Simulation summary

We ran r2SCAN+D4 on monoclinic Ga2Al3As5 (Cm, No. 8) and found that its theoretical band gap is 1.77 eV.

We ran HSE06 hybrid DFT on cubic RuPb (Pm-3m, No. 221) (in the unit cell of RuSn) and found that its theoretical band gap is 0.00 eV.

When hexagonal Nb4GaSiN2 (P-6m2, No. 187) is calculated with r2SCAN meta-GGA, the density is 7.403 g/cm³, the mean distance to the nearest neighbour is 2.310 Å, the lattice constant a is 3.184 Å, the lattice constant c is 12.71 Å and the mean distance from the Nb site to its 3 nearest neighbours is 2.175 Å.

When tetragonal Y2SiTe (P4/mmm, No. 123) is calculated with DFT-LDA, the elastic Debye temperature is 306.4 K.

When In4AlSb5 (R3m) is calculated with HSE06 hybrid DFT, the theoretical smallest direct gap is 0.570 eV and the hole mass (harmonic mean over directions) is 0.081 m_e.

When WRhAl (P3112) is calculated with mBEEF, the volume is 14.3 Å³ per atom.

We ran PET-OMat-S (machine-learned potential) on orthorhombic EuMnSbF (Pmmn, No. 59) (at a pressure of 1.5 GPa) (remark: doubtful: it relaxed to a cell whose proportions differ from the given one's by over 8%) and found that its volume is 22.3 Å³ per atom. Experiment gives EuMnSbF (P4/nmm) at ambient pressure a volume of 21.93 Å³/atom (293 K, diffraction).

When trigonal AlSiO3 (P-31m, No. 162) is calculated with HISS, the elastic constant C33 is 278.2 GPa, the elastic constant C44 is 68.39 GPa, the Poisson's ratio (Hill average) is 0.257, the longitudinal speed of sound in a polycrystal is 9.863 km/s, the transverse speed of sound in a polycrystal is 5.641 km/s and the elastic Debye temperature is 849.2 K.

When Au3Cu5 (Cmmm) (+2.4% biaxial strain in the (001) plane, other dimensions held) is calculated with EAM (force field), the energy relative to the unstrained cell is 19.67 meV/atom and the mean in-plane stress, positive in tension is 9.032 GPa.

We ran DFT-LDA on GaAl3P2As2 (Amm2) (at 4 GPa) and found that its theoretical band gap is 1.05 eV.

We ran HSE06 hybrid DFT on orthorhombic HfSi2C3 (Imm2, No. 44) and found that its electron effective mass is 0.32 electron masses.

We ran r2SCAN+rVV10 on monoclinic trilead tetraoxide (P21/c, No. 14) (in the unit cell of Sn3O4) and found that its theoretical smallest direct gap is 2.618 eV.

When cubic MgPtZnIn (F-43m, No. 216) is calculated with r2SCAN meta-GGA, the density of states within about 0.2 eV of the Fermi level is 0.274 states/eV per atom, the mean Fermi velocity is 11.68 10⁵ m/s, the Drude plasma energy (mean over directions) is 7.557 eV and the resistivity times mean free path, ρλ (mean over directions) is 10.17 10⁻¹⁶ Ω m².

We ran BEEF-vdW on monoclinic Ba2Nb2O7 (C2/m, No. 12) and found that its formation energy is -3.01 eV per atom.

We ran r2SCAN meta-GGA on hexagonal Ti4AlSnC2 (P-6m2, No. 187) and found that its formation energy is -0.83 eV per atom.

When rhombohedral AgNaSn2Br6 (R3, No. 146) (in the unit cell of AgNaSn2Cl6) is calculated with SevenNet-0 (machine-learned potential) (remark: without LO-TO splitting), the highest zone-center phonon is 175 cm⁻¹.

We ran DFT (PBEsol) on tetragonal LaCuGe2Si (I4mm, No. 107) and found that its formation energy is -0.50 eV per atom.

We ran r2SCAN meta-GGA on orthorhombic magnesium ditelluride (Pnnm, No. 58) and found that its lattice constant a is 5.803 Å, its lattice constant b is 7.100 Å, its lattice constant c is 4.436 Å, its density is 5.079 g/cm³ and its mean distance to the nearest neighbour is 2.826 Å.

We ran DFT (PBEsol) on cubic calcium difluoride (sheared by +1.12% between the [110] and [001] axes) and found that its static dielectric constant is 8.1. When unstrained CaF2 (fluorite, Fm-3m) is measured, the static permittivity is 6.483 (15 K, TE011 dielectric resonator).

We ran r2SCAN meta-GGA on Cu2CdGeSeTe3 (Cm) (-0.75% biaxial strain in the (001) plane) and found that its energy relative to the unstrained cell is 0.615 meV/atom and its mean in-plane stress, positive in tension is -0.488 GPa.

When InSc (P4/mmm) is calculated with HSE06 hybrid DFT, the density of states within about 0.2 eV of the Fermi level is 0.650 states/eV per atom.

When cubic strontium metasilicate (Pm-3m, No. 221) (-2.4% [110] uniaxial strain) is calculated with DFT (PBEsol), the theoretical band gap is 3.00 eV.

We ran TASK on MgHgO2 (R-3m) and found that its electron effective mass is 0.55 electron masses.

We ran PBEsol+DMFT on orthorhombic Ni5Sn (Cmmm, No. 65) and found that its largest lasting moment of a d shell in the paramagnet is 0.201 μB, its largest instantaneous moment of a d shell is 1.015 μB and its mass enhancement of the quasiparticles is 1.841.